First-principles data

Task: estimate the r2SCAN result for Cu6Mg6Ca in Immm, orthorhombic.
Answer: heat of formation -0.1 eV per atom

Task: estimate the r2SCAN with spin–orbit coupling result for Mg2ScO5B in Pbam, orthorhombic.
Answer: spin-orbit-induced spin splitting in the valence band 0.00 meV, valence-band spin-splitting strength αv 0.00 eV Å, spin splitting of the conduction band 0.00 meV and coefficient α of the linear-in-k spin splitting in the conduction band 0.00 eV Å

Q: What does r2SCAN give for Cu7Rh in Fm-3m, cubic?
A: The bulk modulus B is 176 GPa.

Q: What does r2SCAN give for PtCuSr3O6 in C2/c, monoclinic?
A: The elastic tensor component C46 is -3.9 GPa.

Task: estimate the r2SCAN result for Ga6Ti5Hf in Immm, orthorhombic.
Answer: imaginary part of the dielectric constant due to interband transitions at 0.5 eV 22, imaginary part of the dielectric constant due to interband transitions at 0.75 eV 21, imaginary part of the dielectric constant due to interband transitions at 1 eV 15, imaginary part of the dielectric constant due to interband transitions at 1.25 eV 20, imaginary part of the dielectric constant due to interband transitions at 1.5 eV 21 and imaginary part of the dielectric constant due to interband transitions at 2 eV 17

Task: estimate the r2SCAN+rVV10 result for ZnKP in P-6m2, hexagonal.
Answer: atomic volume 24 Å^3/atom
In experiments on ZnKP (P63/mmc), the volume is 24.48 Å³/atom (diffraction).

Q: What does r2SCAN give for the 99Ru Mössbauer spectrum of Zr2RuGa8 in P4/mmm?
A: The δ(Ru) relative to metallic Ru is -0.38 mm/s, the Ru Mössbauer quadrupole coupling constant e²qQ is 0.14 mm/s, the EFG Vzz (Ru) is 1.85 ×10²¹ V/m² and the ruthenium electric field gradient (EFG) asymmetry parameter is 0.00.

Q: What does r2SCAN give for ZnAu2Ag9 in P4/mmm, tetragonal?
A: The unscreened plasma frequency is 7.59 eV, the root mean square (RMS) electron velocity on the Fermi surface is 12.1 ×10⁵ m/s, the electrical resistivity times electron MFP is 10.7 ×10⁻¹⁶ Ω m², the ħω_p,min is 7.55 eV, the max. plasma freq. is 7.61 eV and the resistivity–mean free path product along the best axis is 10.5 ×10⁻¹⁶ Ω m².

Task: estimate the r2SCAN result for La6TaO12 in R-3.
Answer: atomic volume 16 Å^3/atom

Q: What does r2SCAN give for ZnIr2Sr2 in Immm, orthorhombic?
A: The bulk modulus B is 81 GPa.

Q: What does r2SCAN give for CrTi2B6 in P6/mmm, hexagonal?
A: The bulk modulus B is 249 GPa.

Task: estimate the r2SCAN+U result for Fe2Li4SiO7 in P-1, triclinic.
Answer: effective electron mass at 8° to the a direction 3.0 m_e and electron effective mass along an axis tilted 16 degrees from [111] 26 m_e

Q: What does r2SCAN give for ZnCdMg14O16 in P4/mmm, tetragonal?
A: The cadmium 4d occupation number per atom is 9.9, the centre of gravity of the occupied Cd 4d states with respect to the top of the valence band is -6.91 eV, the zinc 3d occupation number per atom is 9.9, the centre of gravity of the occupied Zn 3d states with respect to the top of the valence band is -4.96 eV, the oxygen 2p occupation number per atom is 5.5 and the centre of gravity of the occupied O 2p states with respect to the top of the valence band is -2.86 eV.

Q: What does r2SCAN give for InCuTi4N2 in P-6m2, hexagonal?
A: The calculated bandgap is 0.0 eV.

Q: What does r2SCAN give for AuCuSe2S2 in P2_1/m, monoclinic?
A: The calculated minimum direct energy gap is 0.64 eV and the calculated band gap in the presence of spin-orbit coupling is 0.23 eV.

Q: What does r2SCAN+rVV10 give for Np2CeNa3Te6 in C2/m, monoclinic?
A: The hole eff. mass (3° from a) is 3.3 m_e, the hole eff. mass (b direction) is 9.2 m_e and the m* of holes at 3° from the normal to (001) is 17 m_e.